Computed values

[PBE+D3(BJ)] 2H-WSe2, P = 3 GPa (remark: without LO-TO splitting): highest-frequency Γ mode without LO–TO splitting = 312 cm^-1 [measured: WSe2 (P63/mmc) at ambient pressure: highest zone-centre phonon 310 cm⁻¹ (resonant Raman scattering)]
[PET-MAD-S 1.6 (machine-learned potential)] Ag2HgGeS4 (I-4) (remark: without LO-TO splitting): highest-frequency Γ mode without LO–TO splitting = 349 cm^-1
[PET-OMat-S (machine-learned potential)] YMn3Hf3Ge6 (yttrium manganese hafnium germanide) (P6mm) (remark: without LO-TO splitting): highest-frequency Γ mode without LO–TO splitting = 289 cm^-1
[PBE] ZrGeO4 (P-4m2) (remark: without LO-TO splitting): highest-frequency Γ mode without LO–TO splitting = 675 cm^-1 [measured: ZrGeO4 (I41/a): highest zone-centre phonon 802 cm⁻¹ (powder, Raman spectroscopy)]